DFT results

* CaAg$_2$Zn$_2$ (I4/mmm), (100) facet, 8.3 Å thick: r2SCAN+D3(BJ) (remark: doubtful: it includes the strain energy of another functional's geometry) E$_{surf}$ 1.1 J/m²
* HfFe$_4$Ge$_6$ (I$\bar{4}$2m), (001) facet, 8.6 Å thick: HSE06 (remark: doubtful: it includes the strain energy of another functional's geometry) E$_{surf}$ 2.0 J/m²
* Li2SrSe2 (P-3m1): SG4 (remark: without LO-TO splitting) ω$_{max}$(Γ) 351 cm-1
* CsIO$_3$ (Pmn2$_1$), (100) facet, 13.1 Å thick: LDA calculated minimum direct band gap 3.370 eV [experimental value: bulk CsIO3 (R3m): band gap = 4.2 eV (powder)]